- ZrSi3O8 (Fmm2): r2SCAN mean atomic volume 20.5 Å3/atom
- α-Si3N4 (P31c), -0.5% uniaxial strain along [0001]: PET-MAD-S 1.6 (machine-learned potential) mean atomic volume 10.4 Å3/atom; vs lab value: unstrained Si3N4 (P31c): volume 10.49 Å³/atom (diffraction)
- rutile (TiO₂): PET-OMat-S (machine-learned potential) mean atomic volume 10.7 Å3/atom; vs lab value: volume 10.38 Å³/atom (diffraction)
- ordered Ge₀.₂₅Si₀.₇₅ (R3m, no. 160), -1.2% biaxial strain parallel to (0001): GFN1-xTB (tight binding) mean atomic volume 22.2 Å3/atom